Simulation summary

Task: estimate the HSE06 hybrid DFT result for HfZrGe2Sb2 (Imma).
Answer: cell volume per atom 20.7 Å³/atom

Task: estimate the rev-vdW-DF2 result for Au<sub>2</sub>GeSSe<sub>2</sub> (Cmc2<sub>1</sub>, no. 36) (remark: doubtful).
Answer: effective mass of electrons 0.59 m₀

As measured, InZr3 (Pm-3m) has a volume of 22.18 Å³/atom (diffraction).
Task: estimate the MS1 result for InZr<sub>3</sub> (P6<sub>3</sub>/mmc, no. 194).
Answer: cell volume per atom 22.3 Å³/atom

Task: estimate the DFT (PBEsol) result for Fe<sub>8</sub>Mo (I4/mmm, no. 139) (remark: doubtful).
Answer: cell volume per atom 11.4 Å³/atom

Q: What does PET-OMat-S (machine-learned potential) give for AlCu<sub>4</sub> (Cmmm, no. 65)?
A: The ΔH<sub>f</sub> is 0.09 eV/atom.

Q: What does DFT (PBEsol) give for AuILi<sub>2</sub> (Fm-3m, no. 225)?
A: The ΔH<sub>f</sub> is -0.59 eV/atom.

Q: What does HSE06 hybrid DFT give for HfNi<sub>4</sub>Si<sub>4</sub>Ta (Cmmm, no. 65) (at 5 GPa) (remark: without LO-TO splitting)?
A: The maximum zone-center phonon frequency (no LO-TO splitting) is 558 1/cm.

Task: estimate the r2SCAN+D4+SOC result for BIn<sub>4</sub>Sb<sub>5</sub> (Imm2, no. 44).
Answer: cell volume per atom 30.8 Å³/atom

Q: What does HSE06 hybrid DFT give for AlZr<sub>2</sub> (I4/mcm, no. 140) (lattice parameters set to Zr<sub>2</sub>Si values) (remark: without LO-TO splitting)?
A: The maximum zone-center phonon frequency (no LO-TO splitting) is 403 1/cm.

Task: estimate the HSEsol result for HfTa2C2 (Immm).
Answer: lowest zone-centre optic mode frequency (negative when imaginary) 125.3 1/cm

Task: estimate the MACE-MPA-0 (machine-learned potential) result for Al<sub>5</sub>As<sub>3</sub>Bi<sub>2</sub> (R3m, no. 160) (lattice parameters set to Al<sub>5</sub>As<sub>3</sub>Sb<sub>2</sub> values).
Answer: lowest zone-centre optic mode frequency (negative when imaginary) 30.12 1/cm

Task: estimate the r2SCAN meta-GGA result for Sr2TlInBr5Cl (P1).
Answer: cell volume per atom 38.2 Å³/atom